SevenNet-l3i5 (machine-learned potential) gives InGa2AlO6 (R3) a G<sub>H</sub> of 81.28 GPa, a Hill Young's modulus E<sub>H</sub> of 213.0 GPa, an elastic constant C<sub>11</sub> of 332.6 GPa, an elastic constant C<sub>12</sub> of 153.7 GPa, an elastic constant C<sub>13</sub> of 107.3 GPa and an elastic constant C<sub>33</sub> of 294.1 GPa.

PET-OMat-S (machine-learned potential) gives B2 NiTi a G<sub>H</sub> of 32.61 GPa, a Hill Young's modulus E<sub>H</sub> of 91.39 GPa, an elastic constant C<sub>11</sub> of 179.0 GPa, an elastic constant C<sub>12</sub> of 141.8 GPa and an elastic constant C<sub>44</sub> of 47.54 GPa. Measurements on it find a Young's modulus of 83 GPa (austenite, approximate value), a C11 of 180 GPa (B2), a C12 of 150 GPa (B2) and a C44 of 40 GPa (B2). Measurements on NiTi (phase not stated) find a shear modulus of 27 GPa (parent (austenite) phase).

GGA-PBEsol predicts that In<sub>5</sub>NP<sub>3</sub>As (Imm2, orthorhombic) has a G<sub>H</sub> of 31.47 GPa, a Hill Young's modulus E<sub>H</sub> of 82.47 GPa, a ν<sub>H</sub> of 0.310, an estimated Vickers hardness (empirical correlation) of 4.751 GPa, a polycrystalline longitudinal sound velocity of 4.635 km/s and an isotropic aggregate V<sub>S</sub> of 2.430 km/s.

GGA-PBEsol gives Sc<sub>3</sub>GaN<sub>4</sub> (P4/mmm, tetragonal) a G<sub>H</sub> of 150.4 GPa, a Hill Young's modulus E<sub>H</sub> of 364.6 GPa, an elastic constant C<sub>11</sub> of 424.6 GPa, an elastic constant C<sub>12</sub> of 76.70 GPa, an elastic constant C<sub>13</sub> of 128.5 GPa and an elastic constant C<sub>33</sub> of 384.1 GPa.

MACE-MPA-0 (machine-learned potential) gives VMn<sub>2</sub>Tl (Fm-3m, cubic) (lattice parameters set to VMn<sub>2</sub>Al values) a G<sub>H</sub> of 102.5 GPa, a Hill Young's modulus E<sub>H</sub> of 277.9 GPa, an elastic constant C<sub>11</sub> of 431.1 GPa, an elastic constant C<sub>12</sub> of 264.5 GPa, an elastic constant C<sub>44</sub> of 117.8 GPa and a ν<sub>H</sub> of 0.355.

MACE-MPA-0 (machine-learned potential) gives HfMo2N4W (P3m1, no. 156) a G<sub>H</sub> of 159.8 GPa, a Hill Young's modulus E<sub>H</sub> of 414.6 GPa, an elastic constant C<sub>11</sub> of 513.7 GPa, an elastic constant C<sub>12</sub> of 231.4 GPa, an elastic constant C<sub>13</sub> of 230.8 GPa and an elastic constant C<sub>33</sub> of 679.0 GPa.

DFT-LDA gives Sn<sub>2</sub>SbBr (P-6m2, hexagonal) a G<sub>H</sub> of 17.43 GPa, a Hill Young's modulus E<sub>H</sub> of 46.09 GPa, an elastic constant C<sub>11</sub> of 56.45 GPa, an elastic constant C<sub>12</sub> of 31.07 GPa, an elastic constant C<sub>13</sub> of 36.50 GPa and an elastic constant C<sub>33</sub> of 72.57 GPa.

PET-OMAD-S (machine-learned potential) gives CaPb<sub>3</sub>S<sub>2</sub>Se<sub>2</sub> (R-3m, rhombohedral) a G<sub>H</sub> of 26.17 GPa, a Hill Young's modulus E<sub>H</sub> of 67.03 GPa, an elastic constant C<sub>11</sub> of 83.50 GPa, an elastic constant C<sub>12</sub> of 27.28 GPa, an elastic constant C<sub>13</sub> of 41.28 GPa and an elastic constant C<sub>33</sub> of 72.21 GPa.

GGA-PBE gives cubic BaSnO3 (Pm-3m) (on the lattice of PbSnO3) a G<sub>H</sub> of 99.29 GPa, a Hill Young's modulus E<sub>H</sub> of 247.2 GPa, an elastic constant C<sub>11</sub> of 300.3 GPa, an elastic constant C<sub>12</sub> of 91.85 GPa and an elastic constant C<sub>44</sub> of 96.14 GPa. In experiments on unstrained BaSnO3 (cubic, Pm-3m), the shear modulus is 99.9 GPa (ceramic) and the Young's modulus is 244 GPa (ceramic).

PET-OMat-S (machine-learned potential) gives hcp Ir a G<sub>H</sub> of 121.7 GPa, a Hill Young's modulus E<sub>H</sub> of 325.6 GPa and an energy relative to the face-centred cubic (fcc) structure of 80.99 meV atom⁻¹. In experiments on Ir (Fm-3m), the shear modulus is 209.7 GPa and the Young's modulus is 517 GPa.

PET-OMat-S (machine-learned potential) predicts that Ir5Ni (P-6m2) has a G<sub>H</sub> of 118.8 GPa, a Hill Young's modulus E<sub>H</sub> of 316.1 GPa, an elastic constant C<sub>11</sub> of 530.5 GPa, an elastic constant C<sub>12</sub> of 208.1 GPa, an elastic constant C<sub>13</sub> of 201.9 GPa and an elastic constant C<sub>33</sub> of 511.4 GPa.

PET-MAD-S 1.6 (machine-learned potential) predicts that LiBiBr6 (R-3) has a G<sub>H</sub> of 3.56 GPa, a Hill Young's modulus E<sub>H</sub> of 9.88 GPa, an elastic constant C<sub>11</sub> of 21.22 GPa, an elastic constant C<sub>12</sub> of 8.47 GPa, an elastic constant C<sub>13</sub> of 11.34 GPa and an elastic constant C<sub>33</sub> of 27.95 GPa.

r2SCAN meta-GGA predicts that wurtzite GaSb has a G<sub>H</sub> of 32.86 GPa, a Hill Young's modulus E<sub>H</sub> of 81.87 GPa, an elastic constant C<sub>11</sub> of 100.5 GPa, an elastic constant C<sub>12</sub> of 37.29 GPa and an elastic constant C<sub>13</sub> of 21.21 GPa. In experiments on GaSb (F-43m), the shear modulus is 34.2 GPa (isotropic average of measured elastic constants). In experiments on GaSb (zincblende, F-43m), the Young's modulus is 88 GPa (isotropic polycrystal average).

MACE-MPA-0 (machine-learned potential) predicts that Pb4SnTe5 (C2/m) has a G<sub>H</sub> of 20.37 GPa and a Hill Young's modulus E<sub>H</sub> of 51.83 GPa.

MACE-MPA-0 (machine-learned potential) gives Pb<sub>3</sub>Ti<sub>2</sub>SnO<sub>9</sub> (Cm, monoclinic) a G<sub>H</sub> of 38.48 GPa, a Hill Young's modulus E<sub>H</sub> of 98.69 GPa, a ν<sub>H</sub> of 0.282, a polycrystalline longitudinal sound velocity of 4.153 km/s, an isotropic aggregate V<sub>S</sub> of 2.287 km/s and a θ<sub>D</sub> from elastic constants of 309.5 K.

MACE-MPA-0 (machine-learned potential) gives SiSe<sub>2</sub> (P3<sub>2</sub>21, trigonal) a G<sub>H</sub> of 15.12 GPa, a Hill Young's modulus E<sub>H</sub> of 37.56 GPa, an elastic constant C<sub>11</sub> of 37.80 GPa, an elastic constant C<sub>12</sub> of 16.36 GPa, an elastic constant C<sub>13</sub> of 9.33 GPa and an elastic constant C<sub>33</sub> of 79.99 GPa.

MACE-MPA-0 (machine-learned potential) gives fcc Fe (Fm-3m) (remark: not the ground state) a G<sub>H</sub> of 75.59 GPa, a Hill Young's modulus E<sub>H</sub> of 162.3 GPa, an elastic constant C<sub>11</sub> of 113.7 GPa, an elastic constant C<sub>12</sub> of 38.26 GPa, an elastic constant C<sub>44</sub> of 120.0 GPa and a ν<sub>H</sub> of 0.073. In the lab, it shows a Young's modulus of 120 GPa (austenite (fcc), 1185 K, dynamic technique), a C11 of 154 GPa (γ (fcc), single crystal, 1428 K, adiabatic, approximate), a C12 of 122 GPa (γ (fcc), single crystal, 1428 K, adiabatic, approximate) and a C44 of 77 GPa (fcc, 1428 K). In the lab, Fe (Im-3m) shows a shear modulus of 81.6 GPa (293 K). In the lab, Fe (bcc, Im-3m) shows a Poisson's ratio of 0.291.

SevenNet-l3i5 (machine-learned potential) gives MgCd<sub>2</sub>Hg<sub>3</sub>Se<sub>6</sub> (P3m1, trigonal) a G<sub>H</sub> of 13.52 GPa, a Hill Young's modulus E<sub>H</sub> of 36.75 GPa, an elastic constant C<sub>11</sub> of 65.86 GPa, an elastic constant C<sub>12</sub> of 35.01 GPa, an elastic constant C<sub>13</sub> of 30.08 GPa and an elastic constant C<sub>33</sub> of 68.18 GPa.

PET-OMat-S (machine-learned potential) gives Ta<sub>3</sub>CrVC<sub>5</sub> (R3m, rhombohedral) a G<sub>H</sub> of 169.4 GPa, a Hill Young's modulus E<sub>H</sub> of 421.8 GPa, an elastic constant C<sub>11</sub> of 505.8 GPa, an elastic constant C<sub>12</sub> of 170.4 GPa, an elastic constant C<sub>13</sub> of 171.2 GPa and an elastic constant C<sub>33</sub> of 445.0 GPa.

GGA-PBEsol predicts that wurtzite LiF (P63mc) has a G<sub>H</sub> of 20.41 GPa, a Hill Young's modulus E<sub>H</sub> of 54.46 GPa, an elastic constant C<sub>11</sub> of 84.56 GPa, an elastic constant C<sub>12</sub> of 45.56 GPa and an elastic constant C<sub>13</sub> of 42.37 GPa. Measurements on LiF (Fm-3m) find a shear modulus of 45.8 GPa (single crystal, geometric mean [C44(C11-C12)/2]^1/2 from single-crystal stiffnesses) and a Young's modulus of 113 GPa (polycrystal, 298 K).

r2SCAN+SOC gives In<sub>3</sub>GaN<sub>4</sub> (Pm, monoclinic) a G<sub>H</sub> of 65.67 GPa, a Hill Young's modulus E<sub>H</sub> of 172.0 GPa, a ν<sub>H</sub> of 0.309, an estimated Vickers hardness (empirical correlation) of 9.916 GPa and a polycrystalline longitudinal sound velocity of 5.938 km/s.

GGA-PBEsol predicts that Mg<sub>3</sub>ZnO<sub>4</sub> (Pm-3m, cubic) has a G<sub>H</sub> of 111.5 GPa, a Hill Young's modulus E<sub>H</sub> of 273.8 GPa and a relative energy vs. the C2/m polymorph of -0.74 meV atom⁻¹.

MACE-MPA-0 (machine-learned potential) predicts that Ba2SnPbO6 (P4/mmm) has a G<sub>H</sub> of 65.27 GPa and a Hill Young's modulus E<sub>H</sub> of 164.3 GPa.

GGA-PBEsol predicts that wurtzite CdS has a G<sub>H</sub> of 17.32 GPa, a Hill Young's modulus E<sub>H</sub> of 47.52 GPa, an elastic constant C<sub>11</sub> of 86.04 GPa, an elastic constant C<sub>12</sub> of 52.72 GPa and an elastic constant C<sub>13</sub> of 45.39 GPa. When CdS (P63mc) is measured, the shear modulus is 15 GPa, the Young's modulus is 45 GPa, the C11 is 84.31 GPa (hexagonal, single crystal, 298 K), the C12 is 54 GPa and the C13 is 51 GPa.

PET-OMAD-S (machine-learned potential) gives TaNbN2 (Amm2) (Amm2 order with 58% unlike pairs) a G<sub>H</sub> of 195.6 GPa, a Hill Young's modulus E<sub>H</sub> of 484.0 GPa, a ν<sub>H</sub> of 0.237, a polycrystalline longitudinal sound velocity of 6.949 km/s, an isotropic aggregate V<sub>S</sub> of 4.079 km/s and a θ<sub>D</sub> from elastic constants of 611.7 K.

GGA-PBEsol predicts that spinel MgRh<sub>2</sub>O<sub>4</sub> has a G<sub>H</sub> of 50.49 GPa, a Hill Young's modulus E<sub>H</sub> of 138.9 GPa, an elastic constant C<sub>11</sub> of 237.3 GPa, an elastic constant C<sub>12</sub> of 161.3 GPa and an elastic constant C<sub>44</sub> of 61.05 GPa.

MACE-MPA-0 (machine-learned potential) gives HgCd3S2Se2 (P3m1) a G<sub>H</sub> of 14.16 GPa, a Hill Young's modulus E<sub>H</sub> of 38.31 GPa, an elastic constant C<sub>11</sub> of 63.61 GPa, an elastic constant C<sub>12</sub> of 37.12 GPa, an elastic constant C<sub>13</sub> of 28.84 GPa and an elastic constant C<sub>33</sub> of 74.19 GPa.

PET-MAD-S 1.6 (machine-learned potential) gives TiC (Fm-3m, cubic) (lattice parameters set to VC values) a G<sub>H</sub> of 236.2 GPa, a Hill Young's modulus E<sub>H</sub> of 586.3 GPa, an elastic constant C<sub>11</sub> of 829.5 GPa, an elastic constant C<sub>12</sub> of 151.9 GPa, an elastic constant C<sub>44</sub> of 184.8 GPa and a ν<sub>H</sub> of 0.241. As measured, unstrained TiC (Fm-3m) has a shear modulus of 193.1 GPa, a Young's modulus of 448 GPa (298 K) and a Poisson's ratio of 0.19 (ceramic, 298 K, hot-pressed, pulse echo overlap). As measured, unstrained TiC (NaCl structure, Fm-3m) has a C11 of 500 GPa and a C12 of 113 GPa. As measured, unstrained TiC (cubic, Fm-3m) has a C44 of 175 GPa (single crystal, 298 K).

EAM (force field) gives Fe<sub>2</sub>Co<sub>3</sub>Pt (Cmmm, orthorhombic) (remark: doubtful: the cell is unstable against strain in DFT) a G<sub>H</sub> of 77.81 GPa, a Hill Young's modulus E<sub>H</sub> of 209.4 GPa, a ν<sub>H</sub> of 0.345, a polycrystalline longitudinal sound velocity of 5.306 km/s, an isotropic aggregate V<sub>S</sub> of 2.578 km/s and a θ<sub>D</sub> from elastic constants of 382.9 K.

MACE-MPA-0 (machine-learned potential) gives zinc-blende SiGe a G<sub>H</sub> of 42.90 GPa, a Hill Young's modulus E<sub>H</sub> of 108.2 GPa and a relative energy vs. the Cm polymorph of 16.79 meV atom⁻¹.

SevenNet-0 (machine-learned potential) gives Ge<sub>11</sub>C (Cm, monoclinic) a G<sub>H</sub> of 17.23 GPa, a Hill Young's modulus E<sub>H</sub> of 46.57 GPa, a ν<sub>H</sub> of 0.351, an estimated Vickers hardness (empirical correlation) of 2.602 GPa, a polycrystalline longitudinal sound velocity of 3.763 km/s and an isotropic aggregate V<sub>S</sub> of 1.802 km/s.

SevenNet-0 (machine-learned potential) gives CMoN4Ti4 (Imm2, no. 44) a G<sub>H</sub> of 119.3 GPa and a Hill Young's modulus E<sub>H</sub> of 313.3 GPa.